Calculated properties

Compound  Symmetry  Case  Functional  Volume per atom [Å3/atom]  measured
NbWS₂Te₂  P3m1  +1% uniaxial strain along [1-100]  PBE+D3(BJ)  21.6  -
MgCdZn₂S₄  P3m1  +0.5% biaxial strain in the (0001) plane  MACE-MPA-0 (machine-learned potential)  22.6  -
Co₂RuO₄  Imma  -  DFT (PBE)  10.2  -
tetragonal calcium titanium oxide perovskite  -  +1% biaxial strain in the (001) plane  rigid-ion Morse (force field)  11.4  unstrained CaTiO3 (I4/mcm): volume 11.76 Å³/atom (298 K, diffraction)
Y₄Pd₄GaBi  P4/m  -  DFT (PBE)  22.3  -
W2Hf3C5  I-4m2  -  DFT (r2SCAN)  14.5  -
ordered AlP₀.₅As₀.₅  P4̄m2  -  DFT (r2SCAN)  21.6  -
GeSi3C4  P3m1  +0.75% uniaxial strain along [0001]  DFT (PBEsol)  10.8  -
TaTiRu₃Co₃  P4mm  -  DFT (r2SCAN)  12.9  -
Hf₃Nb₃C₂N₄  C2/m  C2/m order with 33% unlike pairs  optB88-vdW  11.6  -
wolfram  Im3̄m  -  AM05  15.4  volume 15.85 Å³/atom (298 K, diffraction)
TaW  Cmmm  -1.2% biaxial strain in the (001) plane  DFT (PBEsol)  16.3  -
FePtNi2  F-43m  -  SevenNet-0 (machine-learned potential)  12.5  -
double perovskite Ba₂CaIrO₆  -  -  SevenNet-0 (machine-learned potential)  15.2  volume 14.63 Å³/atom (298 K, diffraction)
Sn₂SiGe₃  P3m1  +0.75% biaxial strain in the (0001) plane  DFT (r2SCAN)  26.6  -
tantalum monocarbide  P6̄2m  -  DFT (PBE)  12.2  TaC (Fm-3m): volume 11.04 Å³/atom (diffraction)
Cd₂Hg₂SSeTe₂  Pmm2  -  Stillinger-Weber (force field)  29.9  -
YInAlN₃  I4mm  -  DFT (PBEsol)  12.0  -
MoRe₂O₉  P4/mmm  -2% biaxial strain in the (100) plane  MACE-MPA-0 (machine-learned potential)  13.3  -
W₄Nb  R3̄m  -  DFT (PBEsol)  16.0  -
double perovskite Ba₂AgO₆I  -  -  MACE-MPA-0 (machine-learned potential)  15.9  -
Fe₂ZrSi₂  I4/mmm  -  DFT (PBEsol)  13.4  -
manganese(IV) oxide  Pnnm  -  MACE-MPA-0 (machine-learned potential)  9.8  MnO2 (P42/mnm): volume 9.21 Å³/atom (diffraction)
hexagonal GST147  P3̄m1  -1.2% biaxial strain in the (0001) plane  r2SCAN+rVV10  31.4  -